Simulation summary

pyrite-type SiO2 (Pa-3), at 6 GPa by AM05 => volume 7.2 Å³ per atom [measured: SiO2 (P3221) at ambient pressure: volume 12.55 Å³/atom (diffraction)]
Ga2InSb3 (P6_3mc) by r²SCAN (remark: without LO-TO splitting) => top optical phonon 215 cm⁻¹
Cd2SeTe (R3m) by r2SCAN+rVV10 => volume 31.4 Å³ per atom
Ag3Zn2Sr (P6/mmm) by GGA-PBEsol => lowest optical phonon at the zone centre (negative if imaginary) 57.82 cm⁻¹, resistivity from phonons at 300 K (in the basal plane) 11.71 μΩ cm, resistivity from phonons at 300 K (along c) 6.193 μΩ cm, electron-phonon coupling constant λ 0.308, electrons' mean free path at 300 K 14.01 nm
Sc4PdAg (Cmmm) by r2SCAN+SOC => volume 21.3 Å³ per atom
Cd3Mg2S5 (R-3m), +2% (10-10) biaxial strain, out-of-plane dimension fixed by GGA-PBEsol (remark: without LO-TO splitting) => top optical phonon 342 cm⁻¹
SnSc3Te2 (Immm) by rev-vdW-DF2 => density of states within about 0.2 eV of the Fermi level 0.442 states/eV per atom
SnCs2S2O8 (R-3m) by MACE-MPA-0 (machine-learned potential) => volume 17.5 Å³ per atom
Ta4SbC2As (P-6m2) by MACE-MPA-0 (machine-learned potential) (remark: without LO-TO splitting) => top optical phonon 559 cm⁻¹
Be3Cu5S6Se2 (P3m1) by HSE => lowest optical phonon at the zone centre (negative if imaginary) 31.32 cm⁻¹
NiPt2Fe (Cmmm) by rev-vdW-DF2 => density of states within about 0.4 eV of the Fermi level 1.022 states/eV per atom, spin polarisation near the Fermi level -51.53 %, largest spin moment on one atom 3.108 μB
Ga9NAs8 (P31m) by HSE03 => theoretical smallest direct gap 0.231 eV